First-principles data

Within DFT (r2SCAN), Tl2MgSr (space group Fm-3m) is found to have an atomic volume of 28.3 Å3/atom.
Within DFT (r2SCAN), AuZr2Hf (space group P42/mmc) is found to have an atomic volume of 20.6 Å3/atom.
Within DFT (r2SCAN), ScAgF6 (space group P21/c) is found to have an atomic volume of 14.8 Å3/atom.
Zn3Ni (space group I4/mmm) was studied in DFT (r2SCAN), where its atomic volume equals 12.6 Å3/atom.
Within r2SCAN+rVV10, Ba2GeI6 (space group P31m) is found to have an atomic volume of 39.0 Å3/atom.
NbLi2N2 (space group P63/mmc) was studied in DFT (r2SCAN), where its atomic volume equals 9.3 Å3/atom.
SbF3 (space group Imm2) was studied in r2SCAN+D3, where its atomic volume equals 15.8 Å3/atom. As measured, SbF3 (Ama2) has a volume of 16.76 Å³/atom (diffraction).
ThNBr (space group P4/nmm) was studied in DFT (r2SCAN), where its atomic volume equals 22.5 Å3/atom.
Within DFT (r2SCAN), AsPO4 (space group P21) is found to have an atomic volume of 12.9 Å3/atom. Experiment gives AsPO4 (Pnma) a volume of 12.71 Å³/atom (diffraction).
Within r2SCAN+rVV10, YCaN2H (space group R3m) is found to have an atomic volume of 12.4 Å3/atom.
cubic NbBaO3 was studied in hybrid DFT (HSE06), where its atomic volume equals 13.6 Å3/atom. Measurements on it find a volume of 13.18 Å³/atom (diffraction).
PtAg2O3 (space group C2/m) was studied in hybrid DFT (HSE06), where its atomic volume equals 13.9 Å3/atom.
Within DFT (r2SCAN), PdBaO2 (space group Cmcm) is found to have an atomic volume of 19.0 Å3/atom.
Hg2Cd (space group I4/mmm) was studied in DFT (r2SCAN), where its atomic volume equals 23.9 Å3/atom.
Within DFT (r2SCAN), Al2Nb3C (space group P4132) is found to have an atomic volume of 14.9 Å3/atom.
Within DFT (r2SCAN), Ta2N3 (space group R-3c) is found to have an atomic volume of 11.5 Å3/atom.
Within DFT-PBE, CuAc2 (space group P-3m1) is found to have an atomic volume of 35.9 Å3/atom.
Within DFT (r2SCAN), TaUFrO6 (space group P41) is found to have an atomic volume of 17.7 Å3/atom.
Within DFT (r2SCAN), AuNi3CsS2 (space group R-3m) is found to have an atomic volume of 23.4 Å3/atom.
RhAlCu2O4 (space group P2/m) was studied in DFT (r2SCAN), where its atomic volume equals 10.8 Å3/atom.
Within DFT (r2SCAN), MgAl2SiO6 (space group R3) is found to have an atomic volume of 8.5 Å3/atom.
Within DFT (r2SCAN), RuCoSrAs2 (space group I-4m2) is found to have an atomic volume of 19.1 Å3/atom.
PbCa2 (space group Pnma) was studied in DFT (r2SCAN), where its atomic volume equals 32.6 Å3/atom.
Within r2SCAN+U, LiNiF2 (space group I41/amd) is found to have an atomic volume of 10.1 Å3/atom.